Task: estimate the r2SCAN result for ZrPt6Al in No. 123.
Answer: calculated density 17.25 g/cm^3, average nearest-neighbor distance 2.771 angstrom, lattice parameter along the a axis 3.972 angstrom, c 7.860 angstrom and average Pt-site bond length (12 nearest neighbors) 2.799 angstrom

Q: What does r2SCAN give for RbYS2 in No. 166?
A: The calculated density is 3.613 g/cm^3, the average nearest-neighbor distance is 2.910 angstrom, the lattice parameter along the a axis is 4.067 angstrom, the c is 22.96 angstrom and the average Rb-site bond length (6 nearest neighbors) is 3.324 angstrom.
In experiments on it, a = 4.044, c = 22.827 Å (302 K, diffraction).

Task: estimate the r2SCAN result for barium hexafluorosilicate in No. 148.
Answer: calculated density 4.288 g/cm^3, average nearest-neighbor distance 1.825 angstrom, lattice parameter along the a axis 5.153 angstrom, c 14.12 angstrom and average Ba-site bond length (6 nearest neighbors) 2.765 angstrom
Experimentally, BaSiF6 (R-3m) has a density of 4.29 g/cm³ (294 K).

Q: What does HSE06 give for CdPb2HgSTe3 in Pm?
A: The calculated density is 6.329 g/cm^3, the average nearest-neighbor distance is 2.764 angstrom, the lattice parameter along the a axis is 6.943 angstrom, the b lattice parameter is 4.586 angstrom, the c is 9.412 angstrom and the β (conventional cell) is 90.77 deg.

Q: What does PBEsol give for Hg2SeTe in Pmmn?
A: The calculated density is 10.11 g/cm^3, the average nearest-neighbor distance is 2.843 angstrom, the lattice parameter along the a axis is 4.083 angstrom, the b lattice parameter is 5.932 angstrom, the c is 8.243 angstrom and the average Hg-site bond length (6 nearest neighbors) is 2.924 angstrom.

Q: What does PBEsol give for InHF2 in No. 12?
A: The calculated density is 3.431 g/cm^3, the average nearest-neighbor distance is 1.547 angstrom and the mean bond length at the In site for 6-fold coordination is 2.747 angstrom.

Task: estimate the HSE06 result for Ag3VTe4 in No. 215 (-1% biaxial strain parallel to (110)).
Answer: calculated density 5.420 g/cm^3, average nearest-neighbor distance 2.635 angstrom, shortest Ag nearest-neighbour distance 2.731 angstrom, distance from silver to the furthest atom in its first coordination sphere 2.740 angstrom and ε⊥ (normal to the (110) plane) 0.957 %

Q: What does r2SCAN give for Pb2SiO4 in I4/mmm?
A: The calculated density is 9.218 g/cm^3, the average nearest-neighbor distance is 2.025 angstrom, the lattice parameter along the a axis is 3.693 angstrom, the c is 13.38 angstrom and the average Pb-site bond length (9 nearest neighbors) is 2.675 angstrom.
Experimentally, Pb2SiO4 (phase not stated) has a density of 7.6 g/cm³.

Q: What does r2SCAN give for SrMgAsH in No. 156?
A: The calculated density is 3.832 g/cm^3, the average nearest-neighbor distance is 2.245 angstrom, the lattice parameter along the a axis is 4.387 angstrom, the c is 4.883 angstrom and the average distance from the Mg site to its first coordination shell is 1.924 angstrom.

Task: estimate the r2SCAN result for L12 TiIr3 in No. 221 (+1% biaxial strain parallel to (001)).
Answer: calculated density 17.98 g/cm^3, average nearest-neighbor distance 2.723 angstrom, shortest Ti nearest-neighbour distance 2.723 angstrom, distance from titanium to the furthest atom in its first coordination sphere 2.750 angstrom and ε⊥ (normal to the (001) plane) -0.975 %

Task: estimate the r2SCAN result for Pb3Ge11 in No. 160.
Answer: calculated density 6.330 g/cm^3, average nearest-neighbor distance 2.531 angstrom, lattice parameter along the a axis 4.204 angstrom, c 73.03 angstrom and average Pb-site bond length (4 nearest neighbors) 2.678 angstrom

Q: What does r2SCAN give for HfWGeSi3 in No. 99?
A: The calculated density is 9.564 g/cm^3, the average nearest-neighbor distance is 2.651 angstrom, the lattice parameter along the a axis is 3.268 angstrom, the c is 8.442 angstrom and the average Hf-site bond length (10 nearest neighbors) is 2.816 angstrom.

Task: estimate the r2SCAN result for Fr2Na3Br4Cl in No. 12.
Answer: calculated density 4.109 g/cm^3, average nearest-neighbor distance 3.010 angstrom, lattice parameter along the a axis 15.87 angstrom, b lattice parameter 4.736 angstrom, c 11.32 angstrom and β (conventional cell) 124.3 deg

Task: estimate the r2SCAN result for bismuth oxide in No. 167.
Answer: calculated density 9.576 g/cm^3, average nearest-neighbor distance 2.244 angstrom, lattice parameter along the a axis 6.368 angstrom, c 13.80 angstrom and average O-site bond length (4 nearest neighbors) 2.390 angstrom
Experiment gives Bi2O3 (bismite, P21/c) a density of 9 g/cm³.

Task: estimate the r2SCAN result for ThCr2Si2-type BaZn2As2.
Answer: calculated density 6.021 g/cm^3, average nearest-neighbor distance 2.740 angstrom, lattice parameter along the a axis 4.111 angstrom, c 13.64 angstrom and average Zn-site bond length (4 nearest neighbors) 2.559 angstrom
Measurements on BaZn2As2 (I4/mmm) find a = 4.12, c = 13.578 Å (powder, XRD).

Q: What does r2SCAN give for TaIn in No. 198?
A: The calculated density is 12.29 g/cm^3, the average nearest-neighbor distance is 2.812 angstrom, the lattice parameter along the a axis is 5.427 angstrom and the average In-site bond length (13 nearest neighbors) is 3.114 angstrom.